formula; symmetry; case; experimental value; method; average volume per atom [Å3/atom]
InB5P6; P-62m, hexagonal; at 2 gigapascals; -; GFN1-xTB (tight binding); 16.3
GaAlB2N4; P3m1; at 4 GPa; -; PBE+D3(BJ); 9.5
Ag5In4Sn; Cm, monoclinic; under biaxial strain of -2% in the (010) plane; -; PET-MAD-S 1.6 (machine-learned potential); 21.2
Mn3NiN; Pm-3m, cubic; -; volume 11.74 Å³/atom (diffraction); DFT (PBEsol); 10.4
Sb2As2Se3Te3; Pm; +2.4% uniaxial strain along [100]; -; PBE+D3(BJ); 27.6
FeIrNi2; Pmm2, orthorhombic; -; -; CHGNet 0.3.0 (machine-learned potential); 11.8
ordered Hg0.5Cd0.5Se; P3m1, trigonal; at 3 gigapascals; -; DFT (PBE); 28.5
dhcp Al; P63/mmc, hexagonal; -; Al (Fm-3m): volume 16.60 Å³/atom (diffraction); r2SCAN meta-GGA; 15.9
V3B4; Immm, orthorhombic; under biaxial strain of +1% in the (010) plane; unstrained V3B4 (Immm): volume 8.52 Å³/atom (diffraction); DFT (PBEsol); 8.5
HfTi2N3; P21/m, monoclinic; -; -; SevenNet-l3i5 (machine-learned potential); 10.3
FePt; R-3m, rhombohedral; -; FePt (P4/mmm): volume 13.80 Å³/atom (diffraction); MEAM (force field); 13.5
Ti2V2CN; I-4m2, tetragonal; -; -; DFT-LDA; 11.5
ordered PbGe0.5Sn0.5; P3m1, trigonal; -; -; revPBE; 38.4
TaSiC2; P63mc, hexagonal; -; -; MACE-MPA-0 (machine-learned potential); 12.5
B4N3As; P-6m2, hexagonal; -; -; MACE-MPA-0+D3(BJ) (machine-learned potential); 12.0
AlN; -; under uniaxial strain of -1.6% in the [0001] direction; unstrained AlN (P63mc): volume 10.43 Å³/atom (diffraction); r2SCAN meta-GGA; 10.3